Calculations on rhombohedral BiZn2ScO6 (R3, #146) with hybrid DFT (HSE06) yield a calculated E_g of 2.92 eV.
Calculations on Ti2Ru3Sn (P-3m1) with DFT (r2SCAN) yield a calculated E_g of 0.53 eV.
With hybrid DFT (HSE06), we obtain for monoclinic ScPO4 (P2/c, #13) a calculated E_g of 5.30 eV. Measurements on ScPO4 (I41/amd) find an optical gap of 7.0 eV (single crystal, excitonic).
With DFT-LDA, we obtain for cubic spinel Ga2ZnO4 a calculated E_g of 2.72 eV.
With DFT (r2SCAN), we obtain for orthorhombic Sc2SeS2 (Fdd2, #43) a calculated E_g of 1.19 eV.
Calculations on SbRh3 (Pm-3m) (+2.4% biaxial strain in the (001) plane, other dimensions held) with DFT (r2SCAN) yield a calculated E_g of 0.00 eV.
With hybrid DFT (HSE06), we obtain for orthorhombic ordered Na2AgBr2.5Cl0.5 (Cmmm, #65) a calculated E_g of 3.28 eV.
Calculations on tetragonal Cu6IrRh (P4/mmm, #123) with GAM yield a calculated E_g of 0.00 eV.
With GW (G₀W₀@HSE06), we obtain for TeSeO6 (R-3) a calculated E_g of 3.27 eV.
Calculations on Mg2AlGa3O8 (R-3m) (+1.5% shear strain between [11-20] and [1-100]) with MS1 yield a calculated E_g of 3.98 eV.
Calculations on tetragonal In3O4I (P4/mmm, #123) with OFR2 (remark: doubtful: the gap is so narrow that the bands may be crossed or inverted) yield a calculated E_g of 0.07 eV.
Calculations on tetragonal ordered Mg0.4Cd0.2Zn0.4S (I-4m2, #119) (under biaxial strain of +3% in the (001) plane, other dimensions fixed) with hybrid DFT (HSE06) yield a calculated E_g of 3.13 eV.
With hybrid DFT (HSE06), we obtain for MoRhPt (I4mm) a calculated E_g of 0.00 eV.
Calculations on MgTiN2 (R-3m) with r²SCANh yield a calculated E_g of 1.26 eV.
Calculations on orthorhombic ZnAgMg (Imma, #74) with DFT-LDA yield a calculated E_g of 0.00 eV.
With hybrid DFT (HSE06), we obtain for orthorhombic AgPS (Pnma, #62) a calculated E_g of 0.88 eV.